We ran PBEsol+DMFT on HoTiGe(100) in P4/nmm, No. 129 (4.0 Å film) (remark: 4f levels left out) and found that its calculated band gap Eg is 0.00 eV. When Ga2BiSbS4 in P2/m, No. 10 is calculated with HSE06 hybrid DFT, the calculated band gap Eg is 0.00 eV. We ran GW (G₀W₀@r2SCAN) on NbGaF6 in P-1, No. 2 and found that its calculated band gap Eg is 6.41 eV. We ran HSE06 hybrid DFT on the (11-20) surface of Ti6GaN in R-3 (7.7 Å film) and found that its calculated band gap Eg is 0.00 eV. We ran BEEF-vdW on a slab cut parallel to the (010) plane of SrNiF4 (about 7 Å thick (on the ordered crystal's own axes), with Br for the outermost F) and found that its calculated band gap Eg is 0.94 eV. We ran HSE12s on the (110) surface of V5RhPt4 in P4/mmm (3.8 Å film) and found that its calculated band gap Eg is 0.00 eV. When LuScTa2O8 in P2, No. 3 is calculated with B1WC, the calculated band gap Eg is 5.60 eV. We ran rVV10 on ordered Si0.75Ge0.25S in Cm, No. 8 (remark: doubtful: the gap is so narrow that the bands may be crossed or inverted) and found that its calculated band gap Eg is 0.03 eV. When the (111) surface of YbTl3 in Pm-3m (10.9 Å film) is calculated with HSE06 hybrid DFT (remark: 4f levels left out), the calculated band gap Eg is 0.00 eV. When Cs2MoOCl5 in I4mm, No. 107 is calculated with GGA-PBEsol, the calculated band gap Eg is 0.58 eV. When Sc4TiSb5(100) in I4/mmm, No. 139 (8.1 Å film) is calculated with vdW-DF2, the calculated band gap Eg is 0.00 eV. We ran HSE06 hybrid DFT on ordered Mn2Ga0.5Al0.5(100) in Cmmm, No. 65 (5.8 Å film) and found that its calculated band gap Eg is 0.00 eV. We ran GGA-PBEsol on the (001) surface of ScCrO3 in Pnma (10.0 Å film) (remark: not the ground state) and found that its calculated band gap Eg is 0.65 eV. We ran HSE06 hybrid DFT on PaCl4(001) in I4_1/amd, No. 141 (11.2 Å film) and found that its calculated band gap Eg is 2.11 eV. When CaPdBN(100) in P4/nmm, No. 129 (9.3 Å film) is calculated with HSE06 hybrid DFT, the calculated band gap Eg is 0.28 eV. We ran GGA-PBEsol on SnHg3Se4 in Pmn2_1, No. 31 and found that its calculated band gap Eg is 0.58 eV. When a slab cut parallel to the (10-10) plane of RhPdAs (about 11 Å thick (on the ordered crystal's own axes), with Pt for the outermost Pd) is calculated with r2SCAN meta-GGA, the calculated band gap Eg is 0.00 eV. As measured, bulk Ni (Fm-3m) has a band gap of 0 eV (a metal, no gap). We ran GGA-PBEsol on Ni(110) in Fm-3m, No. 225 (12.2 Å film) and found that its calculated band gap Eg is 0.00 eV. When SrHfIr2Al(100) in I-4m2, No. 119 (8.5 Å film) is calculated with GGA-PBEsol, the calculated band gap Eg is 0.00 eV. We ran r2SCAN+D3(BJ)-ATM on Hf2Zr2TaNb3Sn4 in C2 and found that its calculated band gap Eg is 0.00 eV. When V4Pt5Au(110) in P4/mmm, No. 123 (5.7 Å film) is calculated with HSE06 hybrid DFT, the calculated band gap Eg is 0.00 eV. We ran BLYP on ZrCoGe in P4/nmm and found that its calculated band gap Eg is 0.00 eV. Measurements on MgZnO2 (alloy, P63mc) find a band gap of 4.5 eV (film). When the (100) surface of MgZnO2 in P-4m2 (14.6 Å film) is calculated with HISS, the calculated band gap Eg is 4.37 eV. We ran r2SCAN meta-GGA on Y2Zn2Al(100) in P4/mbm, No. 127 (6.9 Å film) and found that its calculated band gap Eg is 0.00 eV. When the (101) surface of Y5NiAu4 in P4/mmm (13.8 Å film) is calculated with HISS, the calculated band gap Eg is 0.00 eV. We ran r2SCAN-L on C15 YbIr2 (remark: 4f levels left out) and found that its calculated band gap Eg is 0.00 eV. When BaSrPdAg(110) in F-43m, No. 216 (8.1 Å film) is calculated with GGA-PBEsol, the calculated band gap Eg is 0.00 eV. When the (101) surface of MgIn2Se4 in I-42m (5.2 Å film) is calculated with HSE06 hybrid DFT, the calculated band gap Eg is 2.27 eV. We ran rVV10 on Hf2Ti2VSe10 in C2/m, No. 12 and found that its calculated band gap Eg is 0.00 eV. When ordered PtSe0.75S0.25 in Pm-3m, No. 221 is calculated with DFT-LDA, the calculated band gap Eg is 0.00 eV. We ran HSE06 hybrid DFT on InGa3Sc2N6 in R3 and found that its calculated band gap Eg is 3.01 eV. When PbGe4O9 in P-6c2 is calculated with HSE06 hybrid DFT, the calculated band gap Eg is 4.84 eV.